Calculated properties

## Ga2Mg2S2Se3 (space group P-3m1, No. 164)
DFT-r2SCAN results
electronic permittivity by r2SCAN: 5.68

## Al10CoRh3 (space group P6_3/mmc, No. 194), neutral Co vacancy (VCo)
DFT-r2SCAN results
change of the net moment by a vacancy: 0.00 μB

## Hf2IrN2 (space group I4/mmm, No. 139)
DFT-PBEsol results
energy of formation: -1.5 eV/atom

## Bi3O2S3 (space group I4/mmm, No. 139), interstitial Zn atom (Zn_i)
the study of a defect (r2SCAN+rVV10, against HSE06's band edges) results
defect's formation energy in mid-gap, under the growth that favours it: 1.64 eV
interstitial's formation energy in mid-gap, from its element: 0.10 eV

## BaTa2O6 (barium metatantalate) (space group P-31m, No. 162), (10-11) surface
DFT-r2SCAN results
remark: on (10−11), next to O and Ta
barrier to splitting adsorbed H2 in r2SCAN: 0.91 eV
barrier to splitting gaseous H2 in r2SCAN: 0.798 eV
energy of H2's fragments side by side in r2SCAN: 0.52 eV
transition-state energy for splitting H2 in r2SCAN: 0.80 eV

## As3Ga5Te3 (space group Cm, No. 8)
r2SCAN+rVV10 results
volume: 26 Å³/atom

## cotunnite-type PbBr2 (space group Pnma)
r2SCAN+rVV10 results
net moment: 0.0 μB/atom

## calcite LuBO3 (space group R-3c)
DFT-r2SCAN results
volume: 11 Å³/atom
expt.: volume 11.31 Å³/atom (diffraction)

## BrSeTi (space group P2_1/m, No. 11), (10-2) surface
r2SCAN+rVV10 results
work function: 4.8 eV

## DyGaO3 (space group Pnma)
r2SCAN+rVV10 results
density: 8.54 g/cm³
energy above competing phases: 11 meV/atom

## CoGa3Mg2 (space group P6_3/mmc, No. 194)
DFT-r2SCAN results
energy of formation: -0.2 eV/atom

## CuAlP2S6 (space group P21)
r2SCAN+rVV10 results
net moment: 0.0 μB/atom

## 6H-perovskite Ba3Ir2MgO9, (11-20) surface
DFT-r2SCAN results
surface energy: 0.9 J/m2

## ordered Hg0.2Cd0.8S (space group R3m, No. 160)
the study of doping limits (r2SCAN+rVV10, against HSE06's band edges) results
n-type doping limit below the conduction-band bottom: -0.40 eV
p-type doping limit above the valence-band top: 0.14 eV

## GaHf4P (space group P4/mcc, No. 124)
r2SCAN+rVV10 results
volume: 18 Å³/atom

## B4MoTi3 (space group Pm, No. 6)
DFT-r2SCAN results
density: 5.63 g/cm³
energy above competing phases: -2 meV/atom
cohesive energy: 6.42 eV/atom
states at Fermi level: 0.40 per eV per atom

## ordered Hf0.5Zr0.5Co2B2 (space group P4/mmm, No. 123)
DFT-r2SCAN results
net moment: 0.0 μB/atom

## Cs3F7Ir (space group P4/mbm, No. 127)
DFT-r2SCAN results
density: 5.32 g/cm³
energy above competing phases: 1 meV/atom
cohesive energy: 3.91 eV/atom

## M-type lutetium tantalate (space group C2/c, No. 15)
G0W0 with the Bethe-Salpeter equation (from r2SCAN) results
energy of the lowest direct exciton by G0W0 and the Bethe-Salpeter equation: 5.56 eV
calculated binding energy of the exciton that the optical gap counts: 0.93 eV

## MnSb2O6 (manganese antimonate) (space group P321, No. 150)
r2SCAN+U results
remark: the magnetic order is undecided
net moment: 0.2 μB/atom
expt.: saturation moment per atom 0.5444 μB (trigonal chiral layered, powder, in a saturating field, 2.4 K, pulsed-field magnetisation)

## O10Sn3Ti2 (space group Cmm2, No. 35), Ga substituting for Sn (GaSn)
the study of a defect (r2SCAN, against HSE06's band edges, with one trapped carrier's self-interaction removed) results
dopant's formation energy in mid-gap: 0.44 eV

## KLa2Se3 (space group P-3m1, No. 164)
r2SCAN+rVV10 results
energy of formation: -2.1 eV/atom

## I6SnTl4 (space group Pbam, No. 55), neutral I vacancy (VI), at the I-rich extreme
r2SCAN+rVV10 results
defect formation energy: 2.4 eV

## Fe3GeV2 (space group P6_3/mmc, No. 194)
DFT-r2SCAN results
density: 7.33 g/cm³
energy above competing phases: 121 meV/atom
cohesive energy: 4.64 eV/atom
states at Fermi level: 0.90 per eV per atom

## stannite-type CuGaS4Zn2, (110) surface
r2SCAN+rVV10 results
surface energy: 0.7 J/m2

## L12 TiAl3 (space group Pm-3m), interstitial F
DFT-r2SCAN results
binding energy of one added F atom: 1.71 eV
volume that one added F atom takes up: 13.6 Å³
change of the cell's net moment with one F atom added: 0.00 μB

## Zr7Te (space group Fm-3m)
DFT-r2SCAN results
elongation of the equilibrium shape: 1
flatness of the equilibrium shape: 1
share of the equilibrium shape on its main form of face: 40 %
mean surface energy of the equilibrium shape: 1.47 J/m²
formation energy of a 5 nm particle: 0.079 eV per atom
sphericity of the equilibrium shape: 0.96

## Zn5TeSe4 (space group I-4m2)
DFT-r2SCAN results
binding energy of a hydrogen-like donor: 18.4 meV
orbital radius of a hydrogen-like donor: 39.9 Å
static permittivity that screens a point charge: 9.8

## CsB3O5 (cesium triborate) (space group P2_12_12_1, No. 19)
DFT-r2SCAN results
bulk modulus: 30 GPa

## GeK2Se3 (space group P-1, No. 2)
the study of doping limits (r2SCAN, against HSE06's band edges) results
n-type doping limit below the conduction-band bottom: 0.37 eV

## InS3Sc (space group Cmc2_1, No. 36)
DFT-HSE06 results
calculated least direct gap: 2.74 eV

## Ag2InNd2Sn (space group P3m1, No. 156), (10-12) surface
r2SCAN+rVV10 results
surface energy: 1.1 J/m2